First-principles data

BiMg4CaSrSb3 in P2_1/m, no. 11
functional: DFT (r2SCAN)
computed band gap: 0.93 eV

intermetallic YRh3Bi2 in P6/mmm, no. 191
functional: rev-vdW-DF2
density: 10.34 g/cm³
energy above competing phases: 201 meV/atom
states at Fermi level: 0.72 per eV per atom

GaIn15Zn4O4N16(010) in P1, no. 1
functional: r2SCAN+rVV10
surface energy: 1.57 J/m²

BaSr2Al2Ge2 (barium strontium aluminum germanide) in Immm, no. 71
functional: DFT (r2SCAN)
phonon-limited resistivity at 300 K along the best direction: 38.45 μΩ cm
ratio of the highest to the lowest resistivity by direction: 20.33
phonon-limited resistivity at 77 K by Ziman's formula in r2SCAN: 11.69 μΩ cm
rise of the phonon-limited resistivity with temperature at 300 K in r2SCAN: 0.361 % per K
Drude lifetime of the electrons at 300 K in r2SCAN: 13.4 fs
plasma energy in r2SCAN: 2.26 eV

Sr2Nb2O7 (strontium niobium oxide) in Imma, no. 74
functional: a learned potential, harmonic, on a structure that the potential relaxed and DFT didn't
lowest optical phonon at Γ (negative if imaginary) by a learned potential: -134 cm⁻¹
highest phonon at Γ without the LO shift by a learned potential: 876 cm⁻¹
lowest phonon among the waves that double the cell (negative if imaginary) by a learned potential: -117 cm⁻¹
most imaginary phonon (negative, or 0 if there is none) by a learned potential: -134 cm⁻¹
top of the phonon spectrum by a learned potential: 894 cm⁻¹
experimental value: Sr2Nb2O7 (Cmc21): highest zone-centre phonon = 864.9 cm⁻¹ (300 K, Raman scattering)

Sc3O4 (scandium oxide) in Fd-3m, no. 227
functional: DFT (r2SCAN)
width of the clear window above the lowest plasmon: 3.59 eV
width of the hyperbolic range of photon energy: 0.00 eV
chroma C*: 45
lightness L*: 22
redness a*: 45
yellowness b*: -4

X2-Y2SiO5 in C2/c, no. 15
functional: DFT (r2SCAN)
lattice thermal conductivity in its best direction at 300 K by the Boltzmann equation in r2SCAN: 3.95 W/(m K)

AlIn4Li2As3Se4(118) in I-4m2, no. 119
functional: r2SCAN+rVV10
surface energy: 0.76 J/m²

TiMo3N4 (titanium molybdenum nitride) in Fmm2, no. 42, gap: HSE06, wavelength: 365, period: 100, width: 27, height: 150
functional: r2SCAN, with independent particles
film's refractive index n at 365 nm: 4.01
film's extinction coefficient k at 365 nm: 2.43

Rh3B2 (rhodium boride) in R-3c, no. 167
functional: DFT (r2SCAN)
formation energy: -0.33 eV per atom

SiO2 in Ia-3, no. 206
functional: hybrid DFT (HSE06)
computed band gap: 7.76 eV
experimental value: SiO2 (phase not stated): band gap = 9.0 eV (300 K)

IrSnGaPtS2 in P2_1, no. 4
functional: hybrid DFT (HSE06)
volume: 18.0 Å³ per atom

Re4TlRb2CsTe10 in R3, no. 146
functional: r2SCAN+rVV10
volume: 36.4 Å³ per atom

CaBeGe (calcium beryllium germanide) in P-6m2, no. 187
functional: DFT (PBEsol)
magnetic moment: 0.00 μB per atom

intermetallic KTi6Bi2 in P4/mmm, no. 123
functional: DFT (r2SCAN)
remark: the magnetic order is undecided
largest atomic moment: 0.53 μB
magnetisation: 0.06 T
size of the spin polarisation at Fermi level: 7 %

Au2Zn2CuAgSi2Te8 in P1, no. 1
functional: strained cells' levels (r2SCAN, without spin-orbit coupling)
holes' deformation potential: 2.5 eV

AgZn2GaSe4 (silver zinc gallium selenide) in I-4, no. 82
functional: a fit to the RPA's screening (on r2SCAN's bands)
inverse range of the screening: 1.21 Å⁻¹

CoAl3O6 (cobalt aluminum oxide) in R3, no. 146
functional: r2SCAN+rVV10
magnetic moment: 0.00 μB per atom

Cd3Ag6As4Se9S3 in R3, no. 146
functional: DFT (r2SCAN)
magnetic moment: 0.00 μB per atom

PtIrTaTiSi2 in Pmm2, no. 25
functional: DFT (PBEsol)
formation energy: -0.83 eV per atom

Sc2ZnB6 in Pmma
functional: DFT (r2SCAN)
density: 4.21 g/cm³
energy above competing phases: 56 meV/atom
cohesive energy: 5.74 eV/atom
states at Fermi level: 0.19 per eV per atom

Y2LaSr2Se4I2 in R-3m, no. 166
functional: r2SCAN+rVV10
formation energy: -2.08 eV per atom

orthorhombic Ni2BaP4(121), treated as non-magnetic
functional: DFT (r2SCAN)
surface energy: 0.65 J/m²

chalcopyrite BeGeN2, temperature: 300
functional: hybrid DFT (HSE06)
lattice thermal conductivity along c at 300 K by the Boltzmann equation in HSE06: 91.67 W/(m K)
rise in the lattice thermal conductivity in HSE06 at 300 K with one isotope of each element: 21.6 %